Calculated properties

DFT (r2SCAN) predicts that W3MoO12 in I4mm (+1.6% uniaxial strain along [001]) has a cell volume per atom of 14.2 Å³/atom.
DFT (r2SCAN) predicts that Ti2ZrMoGe4 in C2/m, no. 12 has a cell volume per atom of 17.8 Å³/atom.
Experimentally, FeNi (P4/mmm) has a volume of 11.49 Å³/atom (diffraction). WC gives FeNi in R-3m, no. 166 a cell volume per atom of 10.8 Å³/atom.
r2SCAN+rVV10 gives Ca3H2I4 in I4/mmm, no. 139 (at 1.5 GPa) a cell volume per atom of 35.2 Å³/atom.
Experimentally, MgTe (P63mc) has a volume of 32.42 Å³/atom (diffraction). DFT-PBE gives MgTe (magnesium telluride) in F-43m, no. 216 a cell volume per atom of 34.5 Å³/atom.
DFT (LDA) gives PbCdSSe in Amm2, no. 38 a cell volume per atom of 23.5 Å³/atom.
DFT (r2SCAN) predicts that ThIrIn in P-62m, no. 189 has a cell volume per atom of 22.7 Å³/atom.
PBE+D3(BJ) predicts that Hf2ZrS6 in P-3m1, no. 164 has a cell volume per atom of 21.6 Å³/atom.
In the lab, NbN (P-6m2) shows a volume of 10.44 Å³/atom (diffraction). revPBE predicts that WC-type niobium(III) nitride in P-6m2, no. 187 has a cell volume per atom of 11.0 Å³/atom.
DFT (LDA) gives Sn2GeSiS8 in Cmm2 a cell volume per atom of 20.3 Å³/atom.
DFT-PBE gives BeZn4Se5 in I-4m2 a cell volume per atom of 22.2 Å³/atom.
DFT (LDA) predicts that Tl2Ga2Se3Te in P3m1, no. 156 has a cell volume per atom of 28.1 Å³/atom.
DFT (LDA) gives In2NSb in P-4m2 a cell volume per atom of 22.7 Å³/atom.
PET-OMAD-S (machine-learned potential) predicts that Nb3Bi in Pm-3n has a cell volume per atom of 18.7 Å³/atom.
DFT-PBE gives TaV2CN2 in Amm2, no. 38 (-0.8% biaxial strain in the (001) plane) a cell volume per atom of 9.5 Å³/atom.
WC predicts that BaHg2As2 in I4/mmm (+1.2% uniaxial strain along [110]) has a cell volume per atom of 25.1 Å³/atom.